Compound, observed, Method, Volume [Å³/atom]
3C-silver, "volume = 17.05 Å³/atom (293 K, diffraction)", r²SCAN, 17.3